HSE06 run on HfTi3CN in Amm2 finished: average volume per atom = 13.3 Å^3/atom
GFN1-xTB (tight binding) run on Ga2AlAs3 in I-4m2, +2% biaxial strain parallel to (001) finished: average volume per atom = 23.6 Å^3/atom
vdW-DF3-opt1 run on Cr4Mg in I4/m finished: average volume per atom = 12.3 Å^3/atom
PBEsol run on In2GaAlSb4 in Cm finished: average volume per atom = 31.7 Å^3/atom
rVV10 run on ordered Sn0.125Si0.875 in P-4m2, -0.5% biaxial strain parallel to (001) finished: average volume per atom = 22.2 Å^3/atom
HSE06 run on ZrTiGe in P4/nmm finished: average volume per atom = 18.0 Å^3/atom
r2SCAN run on ordered Ga0.2Sc0.8N in I-4 finished: average volume per atom = 13.8 Å^3/atom
LDA run on BC8 Si, external pressure of 1.5 GPa finished: average volume per atom = 17.5 Å^3/atom; vs observed: Si (Ia-3) at ambient pressure: volume 18.26 Å³/atom (diffraction)
HSE06 run on Sn4S5 in I4/m finished: average volume per atom = 24.4 Å^3/atom
HSE12s run on ZrRh3B in Pm-3m finished: average volume per atom = 13.6 Å^3/atom
r2SCAN run on Ta2Ti2CN in Imm2 finished: average volume per atom = 13.4 Å^3/atom
vdW-DF run on GaPOS3 in P1, [001] axis strained uniaxially by +1.2% finished: average volume per atom = 22.4 Å^3/atom
HSE06 run on InAlSe2 in I4/mcm finished: average volume per atom = 25.8 Å^3/atom
PBEsol run on Rb2ScInBr6 in R-3 finished: average volume per atom = 35.4 Å^3/atom
r²SCAN+SOC run on Pt2Ge2TeS in P21 finished: average volume per atom = 19.1 Å^3/atom
SevenNet-0 (machine-learned potential) run on CaIn2O4 in Fd-3m finished: average volume per atom = 14.8 Å^3/atom
optB88-vdW run on TiNb6Ga in Amm2 finished: average volume per atom = 17.7 Å^3/atom
EAM (force field) run on MgZr2Au3 in P4/mmm (remark: doubtful: it relaxed to a cell whose proportions differ from the given one's by over 8%) finished: average volume per atom = 20.6 Å^3/atom
BLYP run on delta-AuSn in P63/mmc, +1% uniaxial strain along [0001] finished: average volume per atom = 26.2 Å^3/atom; vs observed: unstrained AuSn (P63/mmc): volume 22.35 Å³/atom (diffraction)
LDA run on TiAgAl2 in P4/mmm finished: average volume per atom = 15.4 Å^3/atom
LDA run on NiAg7 in Fm-3m finished: average volume per atom = 15.3 Å^3/atom
HSE03+SOC run on Hf2CrIn in P4/mmm, [100] axis strained uniaxially by +1.6% finished: average volume per atom = 19.2 Å^3/atom
r2SCAN run on ordered Mg0.5Cd0.5Se in P-4m2, +1.5% biaxial strain parallel to (100) finished: average volume per atom = 28.0 Å^3/atom
SevenNet-l3i5 (machine-learned potential) run on Fe2Pd5Pt in I4/mmm finished: average volume per atom = 14.8 Å^3/atom